First-principles data

tetragonal BaMg9Ga2 intermetallic (I4_1/amd) by r2SCAN meta-GGA => V/N 24 Å³ per atom
orthorhombic MnPdRhS4 (manganese palladium rhodium sulfide) (Imma) by r2SCAN meta-GGA => V/N 17 Å³ per atom
monoclinic Zr3Ni4Al2 intermetallic (C2/m) by r2SCAN meta-GGA => V/N 16 Å³ per atom
rhombohedral Li4Pa3PuSe8 (lithium protactinium plutonium selenide) (R-3m) by r2SCAN meta-GGA => V/N 24 Å³ per atom
monoclinic Ba2Sr8In intermetallic (C2/m) by r2SCAN meta-GGA => V/N 53 Å³ per atom
tetragonal GaSn2Bi intermetallic (I-42d) by r²SCAN+rVV10 => V/N 33 Å³ per atom
SrNiPt2Ga4 (R-3m) by r2SCAN meta-GGA => V/N 18 Å³ per atom
MoMn5 (F-43m) by r2SCAN meta-GGA => V/N 13 Å³ per atom
monoclinic Ag4Zn2Al3 intermetallic (C2/m) by r2SCAN meta-GGA => V/N 16 Å³ per atom
tetragonal La2IrPd3Ga4 intermetallic (P-4m2) by r2SCAN meta-GGA => V/N 19 Å³ per atom
trigonal RbPbMn2I8 (rubidium lead manganese iodide) (P-3) by r²SCAN+U+rVV10 => V/N 42 Å³ per atom
monoclinic Cs2Tl3Br5 (cesium thallium bromide) (C2/m) by r²SCAN+rVV10 => V/N 40 Å³ per atom
tetragonal TaMn4Pt15 intermetallic (P4/mmm) by r2SCAN meta-GGA => V/N 15 Å³ per atom
monoclinic Rb3NpF6 (rubidium neptunium fluoride) (C2) by r2SCAN meta-GGA => V/N 22 Å³ per atom
tetragonal WNi6Cu intermetallic (P4/mmm) by r2SCAN meta-GGA => V/N 11 Å³ per atom
monoclinic Rb2Au2Se3 (rubidium gold selenide) (C2/c) by r²SCAN+rVV10 => V/N 31 Å³ per atom
tetragonal LiY4Se5 (lithium yttrium selenide) (I4/m) by r2SCAN meta-GGA => V/N 23 Å³ per atom
Mg11Rh4In9 (Cmmm) by r2SCAN meta-GGA => V/N 20 Å³ per atom
tetragonal Ta4CoSi (tantalum cobalt silicide) (P4/mcc) by r2SCAN meta-GGA => V/N 16 Å³ per atom
orthorhombic CoRh5Pt6 intermetallic (Immm) by r2SCAN meta-GGA => V/N 14 Å³ per atom
orthorhombic CsLiNd2S4 (cesium lithium neodymium sulfide) (Cmcm) by r²SCAN+rVV10 => V/N 27 Å³ per atom
monoclinic Mn2S3 (manganese sulfide) (C2/m) by r2SCAN meta-GGA => V/N 19 Å³ per atom
monoclinic Ca2CoWO6 (calcium cobalt tungsten oxide) (C2/m) by r²SCAN+U => V/N 12 Å³ per atom [expt.: Ca2CoWO6 (P21/c): volume = 11.67 Å³/atom (diffraction)]
orthorhombic Hf2NiSi3 (hafnium nickel silicide) (Fmmm) by r2SCAN meta-GGA => V/N 15 Å³ per atom
orthorhombic CeLa3O4Se3 (Amm2) by r2SCAN meta-GGA => V/N 21 Å³ per atom
monoclinic SrGd2Co2O7 (strontium gadolinium cobalt oxide) (P2_1) by r²SCAN+U => V/N 12 Å³ per atom
Cs2Se4S (P-1) by r²SCAN+rVV10 => V/N 34 Å³ per atom
FrCuPuSe3 (Cmcm) by r²SCAN+rVV10 => V/N 30 Å³ per atom
HfCo5B2 (Immm) by r2SCAN meta-GGA => V/N 10 Å³ per atom
FeRh4Zn2Ga (P4/mmm) by r2SCAN meta-GGA => V/N 13 Å³ per atom
BaSrPbO4 (Cmcm) by r2SCAN meta-GGA => V/N 17 Å³ per atom
tetragonal LaYAg2As4 (lanthanum yttrium silver arsenide) (P4mm) by r2SCAN meta-GGA => V/N 22 Å³ per atom